DFT results

formula & space group & case & functional & remark & result & experiment \\
\hline
triclinic Au₃ScO₆ & P-1, triclinic & Mg-for-Sc substitution, in equilibrium with the phases into which the crystal would decompose & r2SCAN with HSE06 band edges & further charges may be stable & formation energy (E_F = E_g/2) 0.11 eV & - \\
Ca2Fe2O5 & Fmmm & - & DFT (r2SCAN) & - & Néel temperature 598 K; T_MF 895 K; Θ_CW -790 K; energy span of the magnon dispersion 121 meV; spin-wave velocity along the fastest direction 32 km/s; slowest magnon speed 23 km/s & Ca2Fe2O5 (Pnma): Curie-Weiss temperature -615 K; Ca2Fe2O5 (brownmillerite, Pnma): Néel temperature 720 K (approximate) \\
hexagonal BaNi₃Au₂ & P6/mmm, hexagonal & - & DFT (r2SCAN) & - & magnitude of C_Q(Ni) 9.94 MHz; highest zero-field quadrupole resonance frequency of the Ni nuclei 5.00 MHz; principal EFG component V_zz at the Au site -37.4 ×10²¹ V/m²; Au quadrupolar asymmetry parameter η_Q 0.00; magnitude of C_Q(Au) 494 MHz; highest zero-field quadrupole resonance frequency of the Au nuclei 247 MHz & - \\
EuRhIn & Pnma & - & r2SCAN+U & - & Curie point temperature 34 K; T_MF 47 K; Θ_CW 47 K; energy span of the magnon dispersion 5.5 meV; spin-wave stiffness 7.9 meV Å²; exchange constant A 0.33 pJ/m & Curie temperature 22 K \\
triclinic Ca₂TaVO₆ & P-1, triclinic & - & r2SCAN with spin–orbit coupling & - & μ_orb of V (spins ∥ [1 −0.85 −0.13]) -0.053 μ_B; μ_orb of V (spins ∥ [0.71 1 −0.19]) -0.049 μ_B & - \\
monoclinic SrAgScSe₃ & P2₁/m, monoclinic & - & HSE06 with spin–orbit coupling & - & intrinsic Seebeck coefficient at 600 K -163 μV/K & - \\
KNaBiCl6 & P312 & - & r2SCAN+rVV10 shifted to the HSE06 gap & - & RI at 589 nm (polarization ⊥ c) 2.06; refractive index along the c axis at 589 nm 1.70 & - \\
orthorhombic Ca₄AuGe₃ & Pmm2, orthorhombic & - & DFT (r2SCAN) & - & principal EFG component V_zz at the Au site 31.2 ×10²¹ V/m²; Au quadrupolar asymmetry parameter η_Q 0.81; magnitude of C_Q(Au) 413 MHz; highest zero-field quadrupole resonance frequency of the Au nuclei 228 MHz & - \\
orthorhombic Ba₄MgSbO₈ & Cmmm, orthorhombic & - & DFT (r2SCAN) & - & principal EFG component V_zz at the Mg site -0.46 ×10²¹ V/m²; Mg quadrupolar asymmetry parameter η_Q 0.35; magnitude of C_Q(Mg) 2.20 MHz; highest zero-field quadrupole resonance frequency of the Mg nuclei 0.644 MHz; principal EFG component V_zz at the Sb site 1.28 ×10²¹ V/m²; Sb quadrupolar asymmetry parameter η_Q 0.34 & - \\
indium vanadate-V & - & Co-for-In substitution, in the growth that favours it most & r2SCAN with HSE06 band edges & further charges may be stable & defect formation energy of the +4 charge state for E_F at the valence band edge -0.87 eV; defect formation energy of the +3 charge state for E_F at the valence band edge -1.78 eV; defect formation energy of the +2 charge state for E_F at the valence band edge -0.97 eV & - \\
monoclinic ordered AgIn₀.₅Ga₀.₅TeSe & C2, monoclinic & - & r2SCAN+rVV10 & - & rms vibrational amplitude of silver along a single axis at T = 0 K 0.057 Å; rms vibrational amplitude of indium along a single axis at T = 0 K 0.044 Å; rms vibrational amplitude of gallium along a single axis at T = 0 K 0.047 Å; rms vibrational amplitude of tellurium along a single axis at T = 0 K 0.043 Å; rms vibrational amplitude of selenium along a single axis at T = 0 K 0.047 Å & - \\
BaAg2SiSe3S & P1 & - & r2SCAN+rVV10 & - & rms vibrational amplitude of silver along a single axis at T = 0 K 0.055 Å; rms vibrational amplitude of barium along a single axis at T = 0 K 0.042 Å; rms vibrational amplitude of silicon along a single axis at T = 0 K 0.049 Å; rms vibrational amplitude of selenium along a single axis at T = 0 K 0.046 Å; rms vibrational amplitude of sulfur along a single axis at T = 0 K 0.056 Å & - \\